Simulation summary

[DFT (r2SCAN)] IrAl5 (Pmmm, orthorhombic): volume = 14.9 Å³/atom
[BEEF-vdW] stannite-type Cu2ZnSiTe4 (remark: without LO-TO splitting): highest Γ-point phonon frequency = 331 cm^-1
[DFT (r2SCAN)] VIr (Pmma, orthorhombic), in the CrIr lattice (remark: without LO-TO splitting): highest Γ-point phonon frequency = 295 cm^-1
[hybrid DFT (HSE06)] In3AlPAs3 (Pmm2, orthorhombic), at 2 GPa: volume = 25.5 Å³/atom
[DD-r²SCANH] Mg3GeS4 (I-42m, tetragonal): computed bandgap energy = 2.49 eV
[SCAN+rVV10] Hf2ZrSeTe5 (P3m1, trigonal), at 6 GPa: volume = 25.4 Å³/atom
[rVV10] HfSn2S5Se (P3m1): computed smallest direct gap = 1.108 eV
[HISS] RuNiCu (P4mm): DOS near EF (about ±0.2 eV) = 0.377 states/eV per atom, spin polarization around the Fermi energy = -38.78 %, highest spin magnetic moment among all atomic sites = 2.132 μ_B
[DFT-PBEsol] DyRuSi3 (I4mm, tetragonal): magnetic moment per atom = 0.95 μ_B/atom
[r²SCAN+rVV10] Ni3Zn3Al (R-3m) (remark: doubtful): DOS near EF (about ±0.2 eV) = 0.335 states/eV per atom
[AM05] Cu2ZnCl4 (P-42m), on the lattice of Cu2ZnBr4: computed smallest direct gap = 1.425 eV
[DFT (r2SCAN)] MgIr2ZnGa2 (P-3m1, trigonal): DOS near EF (about ±0.2 eV) = 0.343 states/eV per atom, orientationally averaged unscreened plasma frequency = 5.873 eV, basal-plane Drude plasma energy ħω_p = 6.464 eV, c-axis unscreened plasma energy = 4.463 eV, mean ρ0 × λ over crystal directions = 11.18 10⁻¹⁶ Ω m², (ρλ)_ab = 9.436 10⁻¹⁶ Ω m²
[DFT (r2SCAN)] Cs2Na2HfSe3S (P1, triclinic): wavenumber of the lowest-lying optical phonon at the Brillouin zone centre (negative if imaginary) = 30.83 cm^-1, ε∞ (isotropic average) = 3.197, zero-frequency electronic refractive index (directional average) = 1.788
[PET-OMAD-S (machine-learned potential)] CdZn3S3Te (Cm, monoclinic), -1.5% uniaxial strain parallel to [100]: strain energy = 1.206 meV/atom, stress along the uniaxial loading direction (positive for tension) = -1.089 GPa
[DFT-PBEsol] MgV2O6 (C2/m, monoclinic): volume = 13.2 Å³/atom; vs measured: volume 11.28 Å³/atom (diffraction)
[r²SCAN+D3(BJ)] Sc2InAl2N5 (R3m, rhombohedral): static dielectric constant ε0 = 32.8
[WC] TaMnIr2 (I-4m2, tetragonal) (remark: not the ground state): computed bandgap energy = 0.00 eV
[DFT-PBEsol] Y2InGaN4 (Amm2, orthorhombic): computed smallest direct gap = 1.224 eV
[DFT-PBEsol] stannite Cu2ZnSiSe4: formation energy = -0.38 eV per atom
[r²SCAN+D3(BJ)-ATM] Ba2Mg2SeS3 (Pmm2), +2% uniaxial strain along [001]: static dielectric constant ε0 = 12.7
[SevenNet-0 (machine-learned potential)] Pd3RuSi8 (Pm-3m) (remark: without LO-TO splitting): highest Γ-point phonon frequency = 288 cm^-1
[N12] CaScZn4 (F-43m, cubic): volume = 17.9 Å³/atom
[N12] AuBiS2 (R-3m, rhombohedral), -0.75% isotropic strain within the (0001) plane: strain energy = 0.670 meV/atom, half-trace of the in-plane stress tensor (compression negative) = -0.367 GPa
[r²SCAN+D4] Sr2Au4ZnAgAl4 (C2/m, monoclinic), at 0.5 GPa: computed bandgap energy = 0.00 eV